Calculated properties

formula & space group & case & functional & remark & result & experiment \\
\hline
ZrNH & F-43m & neutral H vacancy, 48-atom cell & mBJ & - & calculated maximum bandgap in the neighbourhood of the Fermi energy 2.452 eV; calculated energy gap between occupied and unoccupied states 0.000 eV & - \\
wurtzite-kesterite Ag$_{2}$ZnSiS$_{4}$ & - & copper replacing zinc, substitution level 1/4 & HSE06 & - & calculated maximum bandgap in the neighbourhood of the Fermi energy 2.193 eV; calculated energy gap between occupied and unoccupied states 0.534 eV; total spin magnetic moment of the cell 1 μ_B; largest local magnetic moment (spin contribution) 0.411 μ_B & undoped Ag2ZnSiS4 (Pc): optical gap = 3.28 eV (at an unstated temperature, by diffuse reflectance spectroscopy) \\
Cs$_{2}$PoBr$_{6}$ & Fm$\bar{3}$m, No. 225 & bismuth replacing polonium, substitution level 1/4 & TM & - & calculated maximum bandgap in the neighbourhood of the Fermi energy 2.213 eV; calculated energy gap between occupied and unoccupied states 0.000 eV & - \\
Li$_{2}$CrO$_{2}$F & P$\bar{3}$m1, No. 164 & - & DD-r2SCANH & not the ground state & calculated maximum bandgap in the neighbourhood of the Fermi energy 5.909 eV; calculated energy gap between occupied and unoccupied states 5.909 eV; largest local magnetic moment (spin contribution) 2.889 μ_B & - \\